Computed values

1. orthorhombic Pt₄Pd₃ (Immm), (010)-oriented surface, 3.9 Å film: HSE06 (remark: doubtful: it includes the strain energy of another functional's geometry) surface energy σ 1.77 J m-2
2. rhombohedral TiMo₄ (R3̄m), (0001)-oriented surface, 4.5 Å film: r2SCAN electronic density of states near the Fermi level (within about 0.2 eV) 1.308 states/eV per atom
3. TiMo2Al8 (Cm), Mg substituting for Ti, 1 in 5: PET-MAD-S 1.6 (machine-learned potential) energy of substitution 1.44 eV
4. orthorhombic ScMnFeCoC (Pmmm): PET-OMat-S (machine-learned potential) mixing energy relative to ScMnCo₂C and ScMnFe₂C in the P4/mmm structure -6.399 meV/atom
5. NiAs-type SnCu (P63/mmc): LAK electronic density of states near the Fermi level (within about 0.4 eV) 0.292 states/eV per atom
6. tetragonal CdGa₂O₄ (P4̄2m), neutral hydrogen in an interstitial position, 28-atom cell: vdW-DF-cx calculated largest energy gap near the Fermi level 1.315 eV, calculated ε(lowest unoccupied) − ε(highest occupied) 0.000 eV; vs experiment: undoped CdGa2O4 (Fd-3m): band gap = 3.5 eV (powder, diffuse reflectance)
7. Zn3In2Se6 (R3), Zr substituting for In (site 2 of 2), 1 in 6: LDA (remark: doubtful) total magnetic moment per cell 0.244 μ_B, maximum local spin moment 0.111 μ_B
8. monoclinic Co₂AlSi₂ (C2/m): r2SCAN electronic density of states near the Fermi level (within about 0.4 eV) 0.319 states/eV per atom
9. rhombohedral BaMgAuAg (R3m): OFR2 electronic density of states near the Fermi level (within about 0.2 eV) 0.520 states/eV per atom, ⟨vF⟩ 5.960 10⁵ m/s
10. WCo5PtAl (Amm2): r2SCAN electronic density of states near the Fermi level (within about 0.4 eV) 0.815 states/eV per atom, spin polarization near EF -32.33 %, maximum local spin moment 1.709 μ_B
11. tetragonal TiSiO₄ (P4̄2₁m), (001)-oriented surface, 17.1 Å film: r2SCAN surface energy σ 2.35 J m-2
12. Mg2PtAl (P63/mmc): EAM (force field) bulk elastic modulus 52 GPa